{"compound": "ordered Ba0.25Ca0.75S", "space_group": "Cmmm, orthorhombic", "system": "ordered, space group Imma", "method": "DFT (PBEsol)", "atomic volume [Å³ per atom]": 25}
{"compound": "RhNiAgIn3", "space_group": "Amm2", "system": "+1% biaxial strain in the (001) plane", "method": "DFT (r2SCAN)", "atomic volume [Å³ per atom]": 17}
{"compound": "Cs3AuGe4", "space_group": "Pmmn", "measured": "volume 35.69 Å³/atom (diffraction)", "method": "DFT (PBEsol)", "atomic volume [Å³ per atom]": 35}
{"compound": "PbGe2SSe2", "space_group": "Imm2", "method": "DFT (LDA)", "atomic volume [Å³ per atom]": 23}
{"compound": "BaCaIr3Rh", "space_group": "R-3m", "method": "PET-MAD-S 1.6 (machine-learned potential)", "atomic volume [Å³ per atom]": 19}
{"compound": "Sc3BiO7", "space_group": "Cmcm", "method": "DFT (PBEsol)", "atomic volume [Å³ per atom]": 12}
{"compound": "Hf2TeSH2Br2", "space_group": "Pm", "method": "r2SCAN+D3(BJ)", "atomic volume [Å³ per atom]": 20}
{"compound": "GaZn2LiS4", "space_group": "I-42m, tetragonal", "system": "(100)-plane biaxial strain: -1.6%", "method": "MACE-MPA-0+D3(BJ) (machine-learned potential)", "atomic volume [Å³ per atom]": 19}
{"compound": "NiRu", "space_group": "Pm-3m", "method": "DFT (PBEsol)", "atomic volume [Å³ per atom]": 12}
{"compound": "RuMn3Y2Si4", "space_group": "P-4m2, tetragonal", "method": "PET-OMat-S (machine-learned potential)", "atomic volume [Å³ per atom]": 16}
{"compound": "Bi2Sn2Mg", "space_group": "Cmc21, orthorhombic", "method": "PET-MAD-S 1.6 (machine-learned potential)", "remark": "doubtful", "atomic volume [Å³ per atom]": 29}
{"compound": "bcc Au", "measured": "Au (Fm-3m): volume 16.96 Å³/atom (diffraction)", "method": "SCAN+rVV10", "atomic volume [Å³ per atom]": 17}